Calculated properties

We ran LDA on monoclinic MoSeTe (space group Pm) and found that its hole eff. mass (directional harmonic avg.) is 1.132 m_0.

We ran rev-vdW-DF2 on Nb4S5Se3 (space group P3m1) (+2% biaxial strain in the (0001) plane) (remark: doubtful) and found that its electronic density of states near the Fermi level (within about 0.4 eV) is 0.713 states/eV per atom.

We ran MACE-MPA-0 (machine-learned potential) on orthorhombic O16Pb3Sn9 (space group C222) and found that its formation energy is -1.36 eV atom⁻¹.

When tetragonal ordered Hf0.5Zr0.5O2 (space group P-4m2) (at 5 GPa) is calculated with PBEsol, the cell volume per atom is 10.7 Å³/atom.

When hexagonal silver gallium oxide (space group P63/mmc) (on the lattice of AgAlO2) is calculated with PBEsol (remark: without LO-TO splitting), the maximum zone-center phonon frequency (no LO-TO splitting) is 760 cm^-1. Experimentally, unstrained AgGaO2 (3-layer polytype, R-3m) has a highest zone-centre phonon of 674 cm⁻¹ (powder, Raman).

We ran PBEsol on tetragonal lanthanum oxytelluride (space group I4/mmm) and found that its D_calc is 6.731 g cm⁻³, its average nearest-neighbor distance ⟨dNN⟩ is 2.598 angstrom, its unit cell dimension a is 4.082 angstrom, its c-axis lattice parameter is 12.96 angstrom and its La-site bond length averaged over the 4 nearest neighbours is 2.363 angstrom. In the lab, it shows a = 4.123, c = 13.096 Å (diffraction).

We ran PET-MAD-S 1.6 (machine-learned potential) on rhombohedral Na2Nb3S6 (space group R32) (+2% uniaxial strain along [0001]) and found that its strain energy Es is 2.274 meV atom⁻¹ and its uniaxial stress (+ tensile, − compressive) is 1.809 GPa.

We ran PET-OMat-S (machine-learned potential) on NbMoNi4Al2 (space group P4/mmm) and found that its cell volume per atom is 13.2 Å³/atom.

We ran r2SCAN on FeSi-type rhodium silicide and found that its cell volume per atom is 12.9 Å³/atom. Measurements on RhSi (P21/c) find a volume of 13.04 Å³/atom (diffraction).

We ran r2SCAN on orthorhombic ordered Mg0.5Zn0.5Zr2O5 (space group Amm2) and found that its cell volume per atom is 13.5 Å³/atom.

When half-Heusler TaFeSb (space group F-43m) (-3% uniaxial strain along [110]) is calculated with GLLB-SC (remark: doubtful), the conduction-band effective mass is 0.37 m_0.

When orthorhombic HfPbS3 (space group Pnma) (-1.5% uniaxial strain along [010]) is calculated with SevenNet-l3i5 (machine-learned potential), the strain energy Es is 1.322 meV atom⁻¹ and the uniaxial stress (+ tensile, − compressive) is -1.143 GPa.